| Crystal | Space group | System | Functional | Remark | Ionization energy [eV] | measured |
|---|---|---|---|---|---|---|
| (100)-oriented Hg<sub>5</sub>S<sub>3</sub>Se<sub>2</sub> surface | C2 | film 14.2 angstroms in thickness | DFT (PBEsol) | - | 5.7 | - |
| VSe<sub>2</sub>H | - | neutral Se vacancy (Vac<sub>Se</sub>) in a sheet, periodic cell with 48 atoms | r2SCAN meta-GGA | - | 5.6 | - |
| (001)-oriented α-CsReO<sub>4</sub> surface | - | film 14.7 angstroms in thickness | HSE06@PBE | - | 8.5 | - |
| (11-20)-oriented K<sub>2</sub>Pb<sub>2</sub>AsSb surface | P3m1 | film 8.8 angstroms in thickness | r2SCAN meta-GGA | - | 2.8 | - |
| NbOBr<sub>2</sub> | - | two-dimensional structure | r2SCAN meta-GGA | - | 6.0 | - |
| (010)-oriented Sr<sub>5</sub>N<sub>2</sub>S<sub>2</sub> surface | C2/m | film 4.9 angstroms in thickness | DFT-LDA | - | 2.8 | - |
| YBiO3 | R-3 | (0001) surface, 9.8 Å film | DFT-LDA | - | 6.5 | - |
| Na2TlPO4 | I-42m | (100) surface, 11.2 Å film | r2SCAN meta-GGA | - | 6.0 | - |
| (010)-oriented SrZrSe<sub>3</sub> surface | Pnma | film 3.9 angstroms in thickness | HSE06 hybrid DFT | - | 6.7 | - |
| (100)-oriented InGa<sub>4</sub>As<sub>5</sub> surface | I-4m2 | film 4.1 angstroms in thickness | HSE06 hybrid DFT | - | 5.5 | - |
| (010)-oriented BaCuCrTe<sub>3</sub> surface | P2<sub>1</sub>/m | film 4.2 angstroms in thickness | HSE06 hybrid DFT | - | 5.0 | - |
| (010)-oriented Si<sub>4</sub>C<sub>3</sub>Ge surface | Pmc2<sub>1</sub> | film 11.3 angstroms in thickness | EV93 | - | 4.7 | - |
| (11-20)-oriented Cs<sub>2</sub>KI<sub>3</sub> surface | P-3m1 | film 5.2 angstroms in thickness | r2SCAN meta-GGA | - | 5.6 | - |
| Sb2SeTe2 | P-1 | sheet, 1 layer | HISS+SOC | - | 5.5 | - |
| (010)-oriented Sr<sub>2</sub>ZrSnO<sub>6</sub> surface | P2<sub>1</sub>/c | film 11.5 angstroms in thickness | DFT (PBEsol) | - | 6.0 | - |
| Y5CN4 | R-3m | (11-20) surface, 3.4 Å film | HISS | doubtful: the k-points may have missed a band edge, or a crossing of bands | 2.8 | - |
| (001)-oriented cubic Zr<sub>2</sub>C surface | - | film 4.7 angstroms in thickness | HSE06 hybrid DFT | - | 3.5 | - |
| GeSe | Imm2 | (100) surface, 11.3 Å film | DFT-LDA | - | 5.3 | GeSe (orthorhombic layered, Pnma): ionisation energy 5.12 eV ((100) face, UPS) |
| (100)-oriented CsAc<sub>2</sub>F<sub>7</sub> surface | Cmmm | film 7.8 angstroms in thickness | DFT (PBEsol) | - | 7.4 | - |
| SrMg2H6 | P-31m | (10-11) surface, 10.0 Å film | DFT (PBEsol) | - | 5.2 | - |
| (110)-oriented Al<sub>2</sub>GeTe surface | I-42d | film 14.8 angstroms in thickness | PBEsol+D3 | - | 4.8 | - |
| (11-20)-oriented SrAl<sub>2</sub>As<sub>2</sub> surface | P6<sub>3</sub>/mmc | film 8.0 angstroms in thickness | r2SCAN meta-GGA | - | 3.6 | - |
| (10-10)-oriented Li<sub>3</sub>YAs<sub>2</sub> surface | P-3m1 | film 10.9 angstroms in thickness | HSEsol | - | 4.2 | - |
| (100)-oriented K<sub>2</sub>HgGeSe<sub>4</sub> surface | I-42m | film 11.9 angstroms in thickness | r2SCAN meta-GGA | - | 5.7 | - |
| α-Rb2Te | Pnma | (010) surface, 11.0 Å film | r2SCAN meta-GGA | - | 3.3 | Rb2Te (phase not stated): ionisation energy 3.7 eV (photoemission threshold) |
| W<sub>5</sub>S<sub>7</sub>Se<sub>3</sub> | - | S-site Te (Te<sub>S</sub>) (site 3 of 7) in a sheet, 1 out of 14 | r2SCAN meta-GGA | doubtful | 5.6 | - |
| FrCuO2 | Cmcm | (100) surface, 11.0 Å film | DFT (PBEsol) | - | 3.5 | - |
| SnP<sub>2</sub>O<sub>6</sub>F<sub>2</sub> | P-3 | two-dimensional structure, 2L | rev-vdW-DF2 | - | 8.9 | - |
| (010)-oriented Cd<sub>2</sub>STe surface | Pmc2<sub>1</sub> | film 7.5 angstroms in thickness | DFT-LDA | - | 5.4 | - |
| (010)-oriented Cu<sub>2</sub>O<sub>3</sub> surface | Fdd2 | film 5.9 angstroms in thickness | r²SCAN+D3(BJ) | - | 6.9 | - |
| (001)-oriented β-KBH<sub>4</sub> surface | - | film 6.5 angstroms in thickness | MS2 | - | 7.0 | - |
| (001)-oriented BaLa<sub>2</sub>SnO<sub>6</sub> surface | P2<sub>1</sub>/c | film 13.1 angstroms in thickness | DFT (PBEsol) | - | 3.8 | - |